Formula	Space group	System	experimental value	Functional	Remark	Result
Ta2NbCN2	Cm	Cm order with 67% unlike pairs	-	DFT-PBE	-	theoretical density 11.61 g/cm^3; avg. NN distance rNN 2.098 Å; unit-cell edge length a 10.52 Å; unit cell dimension b 5.875 Å; c-axis length 5.302 Å; lattice parameter β (conventional cell) 120.2 degrees
GeTiCSn	R3m	-	-	rev-vdW-DF2	-	density of states N(E) averaged over approximately EF ± 0.2 eV 0.630 states/eV per atom; Fermi-surface average of vF 4.484 10⁵ m/s
ordered Al0.5Ga0.5N	P3m1	-	-	DFT-PBEsol	-	orientationally averaged effective hole mass (harmonic average) 0.677 m₀
α-Al	-	-	longitudinal speed of sound = 6.42 km/s (polycrystal, 295 K), transverse speed of sound = 3.13 km/s (at 5 MHz), Debye temperature = 394 K (fcc)	MACE-MPA-0 (machine-learned potential)	-	polycrystalline P-wave velocity 6.599 km/s; polycrystalline transverse sound velocity 3.183 km/s; Debye temperature (elastic) 418.7 K
TaNb2VC3	R3m	-	-	MACE-MPA-0 (machine-learned potential)	without LO-TO splitting	highest optical phonon frequency at Γ 630 cm⁻¹
NiFe	C2/m	-1.6% uniaxial strain along [001]	-	DFT-PBE	-	longest Ni–neighbour distance in the first coordination sphere 2.588 Å; mean transverse normal strain 0.489 %
Mg5ZnO6	P31m	+1.5% shear strain between [11-20] and [0001]	-	DFT-PBEsol	-	effective mass of electrons 0.31 m₀
VO2	-	sheet	-	DFT (LDA)	doubtful	lowest optical phonon frequency at Γ (imaginary shown as negative) -131.6 cm⁻¹
YGaN2	P3m1	-	-	DFT-PBEsol	-	volume 14.6 Å³/atom
δ′-NbN	P63/mmc	+3% uniaxial strain along [0001]	-	DFT-PBE	-	lowest optical phonon frequency at Γ (imaginary shown as negative) 164.9 cm⁻¹
ordered CuIn0.25Ga0.75O2	P-3m1	-	-	SevenNet-l3i5 (machine-learned potential)	without LO-TO splitting	highest optical phonon frequency at Γ 700 cm⁻¹
MnFe2CoNi8	C2/m	-1% uniaxial strain along [100]	-	DFT-PBEsol	-	calculated band gap Eg 0.00 eV